Co(C5H3ON4)(N3)·H2O (P21/c): theory against experiment

### Volume
| source | value | notes |
|---|---|---|
| r2SCAN+rVV10 | 10.07 Å³/atom | calculated |
| expt. | 10.47 Å³/atom | 293 K, diffraction |